At the DFT-PBE level, TlAg3Te2 (Pmmn) shows a cell volume per atom of 27 Å^3/atom.
According to r2SCAN+rVV10, trigonal CsLuF$_{4}$ (P$\bar{3}$m1, No. 164) has a cell volume per atom of 17 Å^3/atom.
At the HSEsol level, SrCa3S4 (C2/m) shows a cell volume per atom of 24 Å^3/atom.
At the DFT-PBE level, orthorhombic SrRhAl$_{2}$ (Cmcm, No. 63) shows a cell volume per atom of 22 Å^3/atom.
According to r2SCAN+U, monoclinic Mg$_{3}$Co$_{2}$Fe$_{2}$O$_{8}$ (C2/m, No. 12) has a cell volume per atom of 10 Å^3/atom.
At the DFT (r2SCAN) level, tetragonal Ra$_{2}$HfO$_{4}$ (I4/mmm, No. 139) shows a cell volume per atom of 18 Å^3/atom.
At the r2SCAN+rVV10 level, monoclinic AgTeO$_{3}$ (P2$_{1}$/m, No. 11) shows a cell volume per atom of 14 Å^3/atom.
According to DFT (r2SCAN), orthorhombic IrPS (Pmn2$_{1}$, No. 31) has a cell volume per atom of 16 Å^3/atom.
According to DFT-PBE, tetragonal LuFe$_{4}$Al$_{8}$ (I4/mmm, No. 139) has a cell volume per atom of 14 Å^3/atom. Measurements on it find a volume of 14.77 Å³/atom (diffraction).
At the DFT (r2SCAN) level, LaPdCu (P63/mmc) shows a cell volume per atom of 22 Å^3/atom.
According to DFT (r2SCAN), monoclinic Pr$_{2}$Ta$_{2}$O$_{7}$Cl$_{2}$ (C2/m, No. 12) has a cell volume per atom of 15 Å^3/atom.
At the DFT (r2SCAN) level, Ta2H (P-3m1) shows a cell volume per atom of 13 Å^3/atom.